When TaYN2O (Pmc21) (pressure: 5 GPa) is calculated with r2SCAN, the volume is 12.7 Å³ per atom.

We ran r2SCAN on chromium antimonate (Cmmm) and found that its volume is 10.8 Å³ per atom.

When ZnSiO3 (Cmcm) is calculated with rigid-ion Morse (force field), the volume is 8.6 Å³ per atom. Experiment gives ZnSiO3 (C2/c) a volume of 11.05 Å³/atom (diffraction).

When Ag2CuRbSe2 (C2/m) is calculated with HISS+SOC, the volume is 31.5 Å³ per atom.

When Ru4RhHf5 (P4/mmm) (biaxially strained by +2% in the (001) plane) is calculated with PBEsol, the volume is 16.9 Å³ per atom.

When ordered Cs2Cd0.5Zn0.5Ge (C2/m) is calculated with PET-OMAD-S (machine-learned potential), the volume is 38.1 Å³ per atom.

When Fe3Mn13 (Amm2) is calculated with PBEsol (remark: doubtful), the volume is 10.5 Å³ per atom.

We ran rVV10 on Li4H16Sb3PC4O12 (P1) (remark: doubtful: the cell isn't fully relaxed) and found that its volume is 11.3 Å³ per atom.

When In5Ga2As2Sb5 (R3m) is calculated with MACE-MPA-0 (machine-learned potential), the volume is 32.5 Å³ per atom.

We ran PBEsol on ScInSe2 (P4/mmm) and found that its volume is 22.7 Å³ per atom.

When C4H6S (C2/c) is calculated with LDA, the volume is 9.1 Å³ per atom.

We ran r2SCAN on Ti3MoCu2 (P-3m1) and found that its volume is 14.8 Å³ per atom.

When La6GePb2 (Amm2) is calculated with r2SCAN, the volume is 32.8 Å³ per atom.

When ordered Ge0.75Si0.25 (Pmma) is calculated with r2SCAN, the volume is 22.1 Å³ per atom.

When tin(II) oxide (Cmce) (pressure: 4 GPa) is calculated with rev-vdW-DF2, the volume is 16.0 Å³ per atom. Measurements on SnO (P4/nmm) at ambient pressure find a volume of 18.13 Å³/atom (296 K, diffraction).

We ran PBEsol on In2Hf2C (R-3m) (biaxially strained by +1.5% in the (0001) plane) and found that its volume is 19.5 Å³ per atom.